DFT results

## quaternary Heusler CrFeCoGa (space group F-43m)
PET-OMat-S (machine-learned potential) results
lowest optical phonon at the zone centre (negative if imaginary): 167.2 cm⁻¹

## Cd₆SeSTe₄ (space group C2)
PET-OMAD-S (machine-learned potential) results
lowest optical phonon at the zone centre (negative if imaginary): 14.35 cm⁻¹

## ZnMoN₂ (space group P6₃/mmc)
PET-MAD-S 1.6+D3(BJ) (machine-learned potential) results
lowest optical phonon at the zone centre (negative if imaginary): 78.33 cm⁻¹

## Zn2STe (space group P3m1)
Stillinger-Weber (force field) results
lowest optical phonon at the zone centre (negative if imaginary): 35.02 cm⁻¹

## MgRh₂NiC (space group P4/mmm)
r2SCAN results
lowest optical phonon at the zone centre (negative if imaginary): 90.61 cm⁻¹

## AgScSnS4 (space group Imma)
PBEsol results
lowest optical phonon at the zone centre (negative if imaginary): 52.59 cm⁻¹

## BaAgAl₆ (space group P4/mmm)
PET-OMat-S (machine-learned potential) results
lowest optical phonon at the zone centre (negative if imaginary): -108.8 cm⁻¹

## InAl₂NP₂ (space group Imm2)
r2SCAN results
lowest optical phonon at the zone centre (negative if imaginary): 125.9 cm⁻¹
mean lattice thermal conductivity at 300 K: 29.73 W/(m K)
mean lattice thermal conductivity at 300 K with a single isotope of each element: 29.80 W/(m K)

## Co₂NbSi₂ (space group I4/mmm), under biaxial strain of +0.8% in the (100) plane
HSE06 results
lowest optical phonon at the zone centre (negative if imaginary): 146.4 cm⁻¹

## chalcopyrite ZnSnP2 (space group I-42d), +3% uniaxial strain along [110]
PBEsol results
lowest optical phonon at the zone centre (negative if imaginary): 80.51 cm⁻¹
mean lattice thermal conductivity at 300 K: 34.41 W/(m K)
lattice thermal conductivity across the c axis at 300 K: 33.99 W/(m K)
lattice thermal conductivity along the c axis at 300 K: 35.25 W/(m K)
mean lattice thermal conductivity at 300 K with a single isotope of each element: 39.16 W/(m K)
measured: unstrained ZnSnP2 (I-42d): thermal conductivity 4.2 W/(m K) (polycrystal, 300 K, flash thermal diffusivity)

## Hf₂MoC₃ (space group P-3m1)
PBEsol results
lowest optical phonon at the zone centre (negative if imaginary): 116.9 cm⁻¹

## SrHg₂Mg₂ (space group I4/mmm)
HSE12s results
lowest optical phonon at the zone centre (negative if imaginary): 48.82 cm⁻¹

## HfTi₂GeO₈ (space group P2/m)
PBEsol results
lowest optical phonon at the zone centre (negative if imaginary): 49.13 cm⁻¹

## ScAl₂CNO (space group R-3m)
r2SCAN results
lowest optical phonon at the zone centre (negative if imaginary): 115.7 cm⁻¹

## In₄AlN₅ (space group Imm2), +2.4% strain along [010], no Poisson relaxation
SevenNet-l3i5 (machine-learned potential) results
lowest optical phonon at the zone centre (negative if imaginary): 79.52 cm⁻¹

## Ti₃W₂V (space group P4/mmm)
PBEsol results
remark: not the ground state; doubtful
lowest optical phonon at the zone centre (negative if imaginary): 60.92 cm⁻¹